Computed values

Zr$_3$Te$_2$ (space group I4/mmm, tetragonal) by r²SCAN => density 6.61 g/cm³, energy above competing phases 29 meV/atom, cohesive energy 5.17 eV/atom, states at Fermi level 0.37 per eV per atom
Cs2LuYSi2S8 (space group P1) by an estimate of Ce³⁺'s light (PBEsol ΔSCF and a learned potential's force constants) => estimated Stokes shift of Ce³⁺ 0.29 eV, estimated width of each of Ce³⁺'s two emission bands at 300 K 214 meV
Hg(HF$_2$)F·H$_2$O (space group P2$_1$/m, monoclinic), (001) face by r2SCAN+rVV10 => semilocal ionisation energy 9.16 eV, semilocal electron affinity 6.26 eV
magnesium difluoride (MgF$_2$) (space group P2/m, monoclinic) by r2SCAN+rVV10 => share of the equilibrium shape on its main form of face 30 %, sphericity of the equilibrium shape 0.80
Ti$_4$Ni$_2$Pt$_3$ (space group Cmmm, orthorhombic), neutral missing Ni atom by r²SCAN => change of the net moment by a vacancy 0.62 μB
NiCuZnAl (space group F$\bar{4}$3m, cubic), (110) face by r²SCAN (remark: on (110), next to Ni) => barrier to splitting adsorbed H2 in r2SCAN 0.12 eV
Nd2Ni2Sn (space group Immm) by r²SCAN => volume 21.4 Å³ per atom
ordered CuInTe$_{0.5}$S$_{1.5}$ (space group C2, monoclinic), (11$\bar{1}$) face by r²SCAN => surface energy 0.43 J/m²